With PET-OMat-S (machine-learned potential), we obtain for Pd₂Ge₃ (P6₃/mmc) a V/N of 18.3 Å³ per atom.
Calculations on ScAgLi2 (Fm-3m) with PBEsol yield a D_calc of 4.130 g cm⁻³, a unit-cell edge length a of 6.448 angstrom and a Li-site bond length averaged over the 8 nearest neighbours of 2.792 angstrom.
With PBEsol, we obtain for MnIrCoAl (P4₂/mmc) a N(E) within ~0.4 eV of E_F of 0.432 states/eV per atom, a degree of spin polarisation around E_F of 67.51 %, a largest atomic spin magnetic moment of 2.961 μB and an energy difference ΔE with respect to the F4̄3m ordered configuration of 3.448 meV/atom.
With GLLB-SC, we obtain for GaAlP₂ (P3m1) (+2% biaxial strain in the (0001) plane) an average electron effective mass of 0.17 m0.
With HSE06, we obtain for wurtz-kesterite Ag₂ZnSiS₄ (at 6 GPa) an average electron effective mass of 0.24 m0.
Calculations on Mg6InAl (P4/mmm) with r2SCAN yield a formation energy per atom of -0.05 eV per atom.
With DSH, we obtain for OII-HfO₂ a calculated smallest valence-to-conduction band gap at the same k-point of 5.539 eV and a median energy of optical transitions of 11.20 eV. In experiments on HfO2 (monoclinic, P21/c), the smallest direct gap is 5.61 eV (powder, 300 K, diffuse reflectance).
With PBEsol, we obtain for TaTi₃C₂Ge₂ (Pmm2) (-0.8% uniaxial strain along [001]) (remark: doubtful: the average over energy may be far from the value at the Fermi level itself, and can even change the other way) a N(E) within ~0.2 eV of E_F of 0.557 states/eV per atom.
Calculations on C₈H₈Fe₂N₈O₄S₂ (P1̄) (at 0.5 GPa) with rVV10 (remark: doubtful: the cell isn't fully relaxed) yield a lowest optical-branch frequency at the BZ center (negative for an imaginary mode) of 30.07 cm⁻¹.
With r2SCAN, we obtain for BaCaMg₄Bi₄ (Cmme) a calculated smallest valence-to-conduction band gap at the same k-point of 0.547 eV.
With r2SCAN+rVV10, we obtain for Mg2Ge5ZnO8 (P4mm) (remark: doubtful: two programs disagree under rev-vdW-DF2) a c lattice constant of 15.62 angstrom.
Calculations on Cd2Zn3Ga3 (R32) (+3% biaxial strain in the (0001) plane, other dimensions held) with PBEsol yield a strain-induced change in total energy of 12.49 meV/atom and a mean in-plane stress σ_∥ (positive = tensile) of 3.475 GPa.